DFT results

We ran GFN1-xTB (tight binding) on Al₇P₃Sb₂As₂ (P1, No. 1) and found that its modulus of rigidity (Hill average) is 30.10 GPa, its Hill-averaged Young's modulus is 79.03 GPa and its frequency of the highest optical mode at Γ in the computed cell is 426.5 cm⁻¹.

We ran LDA on In₃GaSbP₃ (R3m, No. 160) and found that its modulus of rigidity (Hill average) is 31.83 GPa, its Hill-averaged Young's modulus is 82.21 GPa, its frequency of the highest optical mode at Γ in the computed cell is 315.2 cm⁻¹, its ΔH_mix relative to In₄SbP₃ (P4̄3m) and Ga₄SbP₃ (P4̄3m) is 13.54 meV atom⁻¹, its ν_VRH is 0.291 and its empirically predicted hardness HV is 4.806 GPa.

When SnGe2SiO8 (P-1) is calculated with SevenNet-l3i5+D3(BJ) (machine-learned potential), the modulus of rigidity (Hill average) is 129.0 GPa, the Hill-averaged Young's modulus is 323.8 GPa, the frequency of the highest optical mode at Γ in the computed cell is 820.5 cm⁻¹ and the ΔH_mix relative to Ge₃SiO₈ (C2/m) and Sn₃SiO₈ (C2/m) is 29.27 meV atom⁻¹.

We ran PET-OMat-S+D3(BJ) (machine-learned potential) on Bi2Sb4Se6Te3 (C2/m) and found that its modulus of rigidity (Hill average) is 17.91 GPa, its Hill-averaged Young's modulus is 46.01 GPa and its ν_VRH is 0.285.

We ran PET-MAD-S 1.6+D3(BJ) (machine-learned potential) on InGaSe2 (R3m) and found that its modulus of rigidity (Hill average) is 17.88 GPa, its Hill-averaged Young's modulus is 44.96 GPa, its elastic stiffness constant C11 is 81.70 GPa, its elastic stiffness constant C12 is 23.51 GPa, its elastic stiffness constant C13 is 12.58 GPa and its elastic stiffness constant C33 is 38.76 GPa.

When Mg₂CdZn₃O₆ (R3, No. 146) is calculated with SevenNet-0 (machine-learned potential), the modulus of rigidity (Hill average) is 37.66 GPa, the Hill-averaged Young's modulus is 102.1 GPa, the frequency of the highest optical mode at Γ in the computed cell is 556.3 cm⁻¹, the ΔH_mix relative to MgZnO₂ (P3m1) and CdZnO₂ (P3m1) is -3.345 meV atom⁻¹, the ν_VRH is 0.356 and the speed of sound (longitudinal, polycrystalline) is 5.917 km/s.

We ran PET-OMAD-S (machine-learned potential) on TiNb3C2N2 (P3m1) and found that its modulus of rigidity (Hill average) is 102.7 GPa, its Hill-averaged Young's modulus is 272.6 GPa, its elastic stiffness constant C11 is 452.9 GPa, its elastic stiffness constant C12 is 143.8 GPa, its elastic stiffness constant C13 is 143.5 GPa and its elastic stiffness constant C33 is 627.0 GPa.

When Y₂PtPdBi₂ (R3m, No. 160) is calculated with PET-MAD-S 1.6 (machine-learned potential), the modulus of rigidity (Hill average) is 37.24 GPa, the Hill-averaged Young's modulus is 98.32 GPa, the elastic stiffness constant C11 is 142.4 GPa, the elastic stiffness constant C12 is 66.95 GPa, the elastic stiffness constant C13 is 63.49 GPa and the elastic stiffness constant C33 is 147.4 GPa.

We ran MACE-MPA-0 (machine-learned potential) on ZnPb (P4/mmm, No. 123) (remark: doubtful: this method may have relaxed the cell to another structure than the given one) and found that its modulus of rigidity (Hill average) is 3.46 GPa, its Hill-averaged Young's modulus is 10.08 GPa, its ν_VRH is 0.457, its speed of sound (longitudinal, polycrystalline) is 2.160 km/s, its shear sound speed (polycrystalline) is 0.611 km/s and its elastic Debye temperature θD is 71.51 K.

When CrSn₂ (P6₂22, No. 180) is calculated with PET-OMat-S (machine-learned potential), the modulus of rigidity (Hill average) is 22.97 GPa, the Hill-averaged Young's modulus is 62.30 GPa, the elastic stiffness constant C11 is 89.72 GPa, the elastic stiffness constant C12 is 47.48 GPa, the elastic stiffness constant C13 is 66.09 GPa and the elastic stiffness constant C33 is 144.0 GPa.

We ran SevenNet-l3i5 (machine-learned potential) on Sn₅SiC₆ (P31m, No. 157) and found that its modulus of rigidity (Hill average) is 76.42 GPa, its Hill-averaged Young's modulus is 189.3 GPa, its frequency of the highest optical mode at Γ in the computed cell is 696.2 cm⁻¹ and its ΔH_mix relative to SiC (P63mc) and SnC (P63mc) is 47.68 meV atom⁻¹.

We ran GGA-PBEsol on NbCoPb (F4̄3m, No. 216) and found that its modulus of rigidity (Hill average) is 67.87 GPa, its Hill-averaged Young's modulus is 178.6 GPa, its elastic stiffness constant C11 is 290.4 GPa, its elastic stiffness constant C12 is 96.65 GPa and its elastic stiffness constant C44 is 53.32 GPa.

We ran r²SCAN on ZnCdTe₂ (P4̄m2, No. 115) and found that its modulus of rigidity (Hill average) is 18.45 GPa, its Hill-averaged Young's modulus is 48.64 GPa, its ΔH_mix relative to CdTe (F4̄3m) and ZnTe (F4̄3m) is 12.78 meV atom⁻¹, its ν_VRH is 0.318, its speed of sound (longitudinal, polycrystalline) is 3.498 km/s and its shear sound speed (polycrystalline) is 1.806 km/s.

We ran MACE-MPA-0 (machine-learned potential) on Ge₃Sn₂SiN₈ (C2, No. 5) and found that its modulus of rigidity (Hill average) is 71.62 GPa, its Hill-averaged Young's modulus is 188.9 GPa, its frequency of the highest optical mode at Γ in the computed cell is 764.5 cm⁻¹ and its ΔH_mix relative to Ge₃Si₃N₈ (C2) and Ge₃Sn₃N₈ (C2) is -10.58 meV atom⁻¹.

We ran PET-OMat-S (machine-learned potential) on Sn₄Se₂TeS (C2/m, No. 12) and found that its modulus of rigidity (Hill average) is 18.71 GPa, its Hill-averaged Young's modulus is 49.39 GPa, its frequency of the highest optical mode at Γ in the computed cell is 156.0 cm⁻¹ and its ΔH_mix relative to Sn₂SeTe (R3̄m) and Sn₂SeS (R3̄m) is 13.79 meV atom⁻¹.

When Ga₄As₃P (P4̄3m, No. 215) is calculated with GFN1-xTB (tight binding), the modulus of rigidity (Hill average) is 28.94 GPa, the Hill-averaged Young's modulus is 74.85 GPa, the ΔH_mix relative to GaAs (F4̄3m) and GaP (F4̄3m) is -14.60 meV atom⁻¹, the ν_VRH is 0.293, the empirically predicted hardness HV is 4.369 GPa and the speed of sound (longitudinal, polycrystalline) is 4.591 km/s.

We ran PET-OMat-S (machine-learned potential) on Ga₄PAs₂Sb (Cm, No. 8) and found that its modulus of rigidity (Hill average) is 36.80 GPa, its Hill-averaged Young's modulus is 90.93 GPa, its ν_VRH is 0.235, its empirically predicted hardness HV is 5.558 GPa, its speed of sound (longitudinal, polycrystalline) is 4.649 km/s and its shear sound speed (polycrystalline) is 2.735 km/s.

We ran PET-OMAD-S (machine-learned potential) on YSc2AlN4 (Pmmm) and found that its modulus of rigidity (Hill average) is 135.3 GPa, its Hill-averaged Young's modulus is 330.0 GPa, its frequency of the highest optical mode at Γ in the computed cell is 647.9 cm⁻¹, its ν_VRH is 0.219, its speed of sound (longitudinal, polycrystalline) is 8.843 km/s and its shear sound speed (polycrystalline) is 5.302 km/s.

When In₃GaP₂Sb₂ (Fmm2, No. 42) is calculated with SevenNet-l3i5 (machine-learned potential), the modulus of rigidity (Hill average) is 22.92 GPa, the Hill-averaged Young's modulus is 59.22 GPa, the frequency of the highest optical mode at Γ in the computed cell is 309.6 cm⁻¹ and the ΔH_mix relative to Ga₂PSb (P4̄m2) and In₂PSb (P4̄m2) is -10.95 meV atom⁻¹.

When niobium tetratelluride (P4/mcc, No. 124) is calculated with r²SCAN, the modulus of rigidity (Hill average) is 24.57 GPa, the Hill-averaged Young's modulus is 60.93 GPa, the elastic stiffness constant C11 is 85.27 GPa, the elastic stiffness constant C12 is 18.34 GPa, the elastic stiffness constant C13 is 12.16 GPa and the elastic stiffness constant C33 is 96.03 GPa.

We ran PET-OMat-S (machine-learned potential) on Ta2NbP3 (P-62m) and found that its modulus of rigidity (Hill average) is 123.6 GPa, its Hill-averaged Young's modulus is 306.5 GPa, its elastic stiffness constant C11 is 286.2 GPa, its elastic stiffness constant C12 is 127.0 GPa, its elastic stiffness constant C13 is 132.6 GPa and its elastic stiffness constant C33 is 449.5 GPa.

We ran SevenNet-0 (machine-learned potential) on Pd2Au3Ag (C2/m) and found that its modulus of rigidity (Hill average) is 22.22 GPa, its Hill-averaged Young's modulus is 63.11 GPa, its ν_VRH is 0.420, its speed of sound (longitudinal, polycrystalline) is 3.306 km/s, its shear sound speed (polycrystalline) is 1.229 km/s and its elastic Debye temperature θD is 161.1 K.

Measurements on InP (F-43m) find a shear modulus of 34.3 GPa (isotropic average of measured elastic constants), a Young's modulus of 89 GPa, a C11 of 101.1 GPa (zincblende, 300 K), a C12 of 56.1 GPa (zincblende, 300 K), a C44 of 45.6 GPa (zincblende, 300 K) and a Poisson's ratio of 0.369 (zincblende, single crystal, 300 K, stress and transverse strain within {111} plane, from measured elastic constants, ultrasonic wave velocities). When zinc-blende InP (F-43m) is calculated with GGA-PBEsol, the modulus of rigidity (Hill average) is 32.75 GPa, the Hill-averaged Young's modulus is 84.64 GPa, the elastic stiffness constant C11 is 96.24 GPa, the elastic stiffness constant C12 is 53.83 GPa, the elastic stiffness constant C44 is 43.82 GPa and the ν_VRH is 0.292.

When Mg₂TiSn₃O₁₀ (Cm, No. 8) is calculated with rigid-ion Morse (force field), the modulus of rigidity (Hill average) is 72.32 GPa, the Hill-averaged Young's modulus is 187.4 GPa, the frequency of the highest optical mode at Γ in the computed cell is 837.9 cm⁻¹, the ΔH_mix relative to MgTi₂O₅ (Cmcm) and MgSn₂O₅ (Cmcm) is 8.713 meV atom⁻¹, the ν_VRH is 0.296 and the speed of sound (longitudinal, polycrystalline) is 7.043 km/s.

We ran MACE-MPA-0 (machine-learned potential) on Sc₃In₂GaN₆ (C2/m, No. 12) and found that its modulus of rigidity (Hill average) is 110.2 GPa, its Hill-averaged Young's modulus is 274.6 GPa and its frequency of the highest optical mode at Γ in the computed cell is 539.8 cm⁻¹.

When Cd4Zn2Te5S (P1) is calculated with Stillinger-Weber (force field), the modulus of rigidity (Hill average) is 22.38 GPa, the Hill-averaged Young's modulus is 58.59 GPa, the frequency of the highest optical mode at Γ in the computed cell is 401.9 cm⁻¹, the ΔH_mix relative to Cd₂ZnTe₃ (C2) and Cd₂ZnS₃ (C2) is 17.09 meV atom⁻¹, the ν_VRH is 0.309 and the speed of sound (longitudinal, polycrystalline) is 3.765 km/s.

We ran GGA-PBE on Ba₄Hf₂ZrPbO₁₂ (I4/mmm, No. 139) and found that its modulus of rigidity (Hill average) is 85.07 GPa, its Hill-averaged Young's modulus is 212.3 GPa and its frequency of the highest optical mode at Γ in the computed cell is 746.7 cm⁻¹.

When HfMoCN (P3m1, No. 156) is calculated with SevenNet-l3i5 (machine-learned potential), the modulus of rigidity (Hill average) is 114.8 GPa, the Hill-averaged Young's modulus is 304.4 GPa, the elastic stiffness constant C11 is 418.5 GPa, the elastic stiffness constant C12 is 193.9 GPa, the elastic stiffness constant C13 is 215.0 GPa and the elastic stiffness constant C33 is 576.4 GPa.

We ran PET-OMat-S (machine-learned potential) on TiMoP (Pmn2₁, No. 31) and found that its modulus of rigidity (Hill average) is 93.59 GPa and its Hill-averaged Young's modulus is 242.2 GPa.

We ran SevenNet-0+D3(BJ) (machine-learned potential) on AlGaBP₃ (Pm, No. 6) and found that its modulus of rigidity (Hill average) is 35.10 GPa, its Hill-averaged Young's modulus is 94.04 GPa, its frequency of the highest optical mode at Γ in the computed cell is 583.0 cm⁻¹, its ΔH_mix relative to Ga₂BP₃ (Pm) and Al₂BP₃ (Pm) is 4.536 meV atom⁻¹, its ν_VRH is 0.340 and its empirically predicted hardness HV is 5.300 GPa.

In the lab, AlAs (F-43m) shows a shear modulus of 42.4 GPa, a Young's modulus of 116 GPa, a C11 of 120 GPa, a C12 of 57.5 GPa (zincblende), a C44 of 57.2 GPa (zinc blende, 300 K) and a Poisson's ratio of 0.27. We ran PW91 on aluminum arsenide and found that its modulus of rigidity (Hill average) is 40.19 GPa, its Hill-averaged Young's modulus is 100.8 GPa, its elastic stiffness constant C11 is 105.0 GPa, its elastic stiffness constant C12 is 49.66 GPa, its elastic stiffness constant C44 is 51.61 GPa and its ν_VRH is 0.254.

When YInGeSiO₇ (P1, No. 1) is calculated with SevenNet-0 (machine-learned potential), the modulus of rigidity (Hill average) is 47.41 GPa, the Hill-averaged Young's modulus is 126.4 GPa, the frequency of the highest optical mode at Γ in the computed cell is 957.1 cm⁻¹ and the ΔH_mix relative to Y₂GeSiO₇ (Cm) and In₂GeSiO₇ (Cm) is 0.005 meV atom⁻¹.